Ag₂Nb(S₂)(P₂S₆) (Pnma)
functional: optB88-vdW
volume: 22 Å³/atom
experiment: volume 20.92 Å³/atom (diffraction)

NaH (Fm3̄m)
functional: HSEsol
volume: 14 Å³/atom
experiment: volume 14.53 Å³/atom (diffraction)

Ca2Ge (Pnma)
functional: HSE06
volume: 28 Å³/atom
experiment: Ca2Ge (P63mc): volume 31.39 Å³/atom (diffraction)

GaSb
functional: HSE06
volume: 29 Å³/atom

perovskite KNiF3 (Pm-3m)
functional: revPBE
volume: 14 Å³/atom

GaV₄S₈ (F4̄3m)
functional: r2SCANh
volume: 18 Å³/atom
experiment: volume 17.34 Å³/atom (diffraction)

CsCl-type CsI (Pm3̄m)
functional: vdW-DF2
volume: 52 Å³/atom
experiment: volume 47.62 Å³/atom (diffraction)

Pb₄V₂O₄(Se₂O₅)(SeO₃)₄ (Fdd2)
functional: r²SCAN
volume: 15 Å³/atom
experiment: volume 15.07 Å³/atom (296 K, diffraction)

LaIn₃ (Pm3̄m)
functional: r2SCAN0
volume: 27 Å³/atom

orthorhombic ZnGeN₂ (Pna2₁)
functional: revTPSS
volume: 12 Å³/atom
experiment: volume 11.40 Å³/atom (diffraction)

CuP₂ (P2₁/c)
functional: optB88-vdW
volume: 16 Å³/atom
experiment: volume 16.14 Å³/atom (diffraction)

AgTe (Pnma)
functional: LAK
remark: it relaxed far from the starting structure
volume: 30 Å³/atom
experiment: volume 25.74 Å³/atom (diffraction)

tetragonal AgGaS₂
functional: vdW-DF2
volume: 24 Å³/atom
experiment: volume 21.15 Å³/atom (diffraction)

Re₂P (Pnma)
functional: r2SCAN+rVV10
volume: 14 Å³/atom
experiment: volume 13.62 Å³/atom (diffraction)

La3Ni (Pnma)
functional: B3LYP
volume: 33 Å³/atom

MoPt2-type VPt₂ (Immm)
functional: optB86b-vdW
volume: 14 Å³/atom
experiment: volume 14.39 Å³/atom (diffraction)